First-principles data

antiferroelectric lead zirconium oxide, (001) biaxial strain, ε = +3% by r2SCAN → volume per atom 15.0 Å³/atom [experiment: unstrained PbZrO3 (Pbam): volume 14.27 Å³/atom (100 K, diffraction)]
monoclinic C₁₃H₁₀P₄O₅ (C2) by rVV10 → volume per atom 12.0 Å³/atom
orthorhombic MoWGe₄ (Cmmm), 12 GPa by r2SCAN → volume per atom 14.2 Å³/atom
orthorhombic TaW₂MoSe₈ (Imm2) by r2SCAN+D3(BJ) → volume per atom 20.8 Å³/atom
CdMgSe2 (Cmc21) by CHGNet 0.3.0 (machine-learned potential) → volume per atom 26.4 Å³/atom
orthorhombic TiRuSi (Pnma) by PET-OMat-S (machine-learned potential) → volume per atom 14.6 Å³/atom [experiment: TiRuSi (Ima2): volume 14.16 Å³/atom (diffraction)]
hexagonal LaCuGe (P6₃/mmc) by PBEsol → volume per atom 21.2 Å³/atom
orthorhombic CuOBr (Pna2₁) by r2SCAN+D3(BJ) → volume per atom 19.7 Å³/atom
orthorhombic Hf₅ZrZn₂O₂ (Amm2) by PET-OMAD-S (machine-learned potential) → volume per atom 15.9 Å³/atom
orthorhombic AgTiSnS₄ (Imma), ε_[001] = -1%, uniaxial by PET-OMAD-S (machine-learned potential) → volume per atom 20.6 Å³/atom
MgFePd6 (P4/mmm), -2% biaxial strain in the (001) plane by EAM (force field) → volume per atom 14.9 Å³/atom
rhombohedral CuInSn₆ (R-3), ε_[1-100] = -2.4%, uniaxial by r2SCAN → volume per atom 26.3 Å³/atom
hexagonal LuZr₈ (P6/mmm) by r2SCAN+SOC → volume per atom 23.5 Å³/atom
rhombohedral Sb₃AsBi₁₂ (R3m) by r2SCAN+rVV10 → volume per atom 34.9 Å³/atom
MgCd2Zn4Te7 (R3m), at 2 GPa by HSE06 → volume per atom 30.1 Å³/atom
orthorhombic Ag₂Cu₄Pt (Imm2), ε_[100] = +1.2%, uniaxial by r2SCAN → volume per atom 13.8 Å³/atom
tetragonal MnPdGa₂ (P4/mmm) by PBEsol (remark: not the ground state) → volume per atom 13.5 Å³/atom
CsVCl3 (P63/mmc), +1% biaxial strain in the (0001) plane by r2SCAN (remark: doubtful: the run may have ended in a false, metastable or unconverged electronic or spin state) → volume per atom 27.4 Å³/atom [experiment: unstrained CsVCl3 (P63/mmc): volume 26.79 Å³/atom (diffraction)]
Co3Ir2Si5 (P4/mmm) by PET-OMat-S (machine-learned potential) → volume per atom 11.8 Å³/atom
tetragonal AgZn₂GaO₄ (I-42m), 16 GPa by PBEsol → volume per atom 10.9 Å³/atom
tetragonal UWN₄ (P4/mmm), (001) biaxial strain, ε = +1.5% by SG4 → volume per atom 10.9 Å³/atom
FeBi2F8 (C2/m), +1.5% biaxial strain in the (001) plane by r2SCAN → volume per atom 14.8 Å³/atom
tetragonal MnCu₄Hg₅ (P4/mmm), (001) biaxial strain, ε = -1.2% by PBEsol → volume per atom 16.0 Å³/atom
monoclinic TiMoReS₆ (Cm) by rev-vdW-DF2 → volume per atom 17.9 Å³/atom
orthorhombic Al₂B₄N₃As₃ (Amm2) by r2SCAN+D3(BJ) → volume per atom 14.5 Å³/atom
trigonal Ge₂HgS₂Te (P-3m1) by r2SCAN+rVV10 → volume per atom 22.1 Å³/atom
Mg4LaAl3 (P4/mmm) by PBEsol → volume per atom 23.6 Å³/atom
Pd2NiSn (P4/mmm) by PBEsol → volume per atom 14.7 Å³/atom
orthorhombic La₂CuO₄ (lanthanum copper oxide) (Cmce), (001) biaxial strain, ε = +1% by PET-OMAD-S (machine-learned potential) (remark: doubtful: it relaxed to a cell whose proportions differ from the given one's by over 8%) → volume per atom 14.1 Å³/atom [experiment: unstrained La2CuO4 (Cmce): volume 13.63 Å³/atom (diffraction)]
orthorhombic NbW₅Mo (Fmm2), (001) biaxial strain, ε = +1.5% by r2SCAN → volume per atom 16.4 Å³/atom
RuPdCo (P3m1) by PBEsol → volume per atom 13.0 Å³/atom
W2Ge3 (C2/m) by PBEsol → volume per atom 16.8 Å³/atom